DFT results

magnesium oxide (+1.6% uniaxial strain along [110]) was studied in QSGW, where its computed band gap equals 8.8 eV. In the lab, unstrained MgO (rock-salt, Fm-3m) shows a band gap of 7.8 eV (approximate). orthorhombic CuVO<sub>3</sub> in Cmcm, No. 63 was studied in SOGGA, where its volume equals 14 Å³ per atom. orthorhombic tantala in Pmmn, No. 59 (-0.8% biaxial strain in the (100) plane) was studied in r²SCAN (remark: doubtful: the cell's symmetry or starting geometry may have kept it from a lower structure), where its mean distance to the nearest neighbour equals 1.929 Å and its shortest distance from O to its first shell of neighbours equals 1.891 Å. Within GGA-PBEsol, half-Heusler titanium cobalt antimonide (-2% uniaxial strain along [110]) is found to have a lowest optical phonon at the zone centre (negative if imaginary) of 236.0 cm⁻¹, a mean lattice thermal conductivity at 300 K of 25.66 W/(m K) and a mean lattice thermal conductivity at 300 K with a single isotope of each element of 26.28 W/(m K). Experimentally, unstrained TiCoSb (F-43m) has a thermal conductivity of 24 W/(m K) (polycrystal, 300 K, measured total). Within r²SCAN, orthorhombic lead(II,IV) oxide in Pbam, No. 55 (+1.5% uniaxial strain along [010]) is found to have a lattice constant a of 6.934 Å, a lattice constant b of 10.10 Å, a lattice constant c of 3.438 Å, a density of 9.460 g/cm³, a mean distance to the nearest neighbour of 2.231 Å and a shortest distance from O to its first shell of neighbours of 2.172 Å. Experimentally, unstrained Pb3O4 (P42/mbc) has a density of 9.1 g/cm³ (298 K). cubic KTlGeCl<sub>6</sub> in F-43m, No. 216 was studied in vdW-DF, where its volume equals 28 Å³ per atom. trigonal MgZn<sub>2</sub>F<sub>6</sub> in P-31m, No. 162 was studied in r²SCAN, where its lowest optical phonon at the zone centre (negative if imaginary) equals 80.20 cm⁻¹, its mean electronic relative permittivity equals 2.262, its long-wavelength refractive index (mean over directions) equals 1.504 and its birefringence (extraordinary less ordinary index) equals -0.042. Hf2Ti2CN in Pm was studied in r²SCAN, where its resistivity at 300 K equals 28 μΩ cm.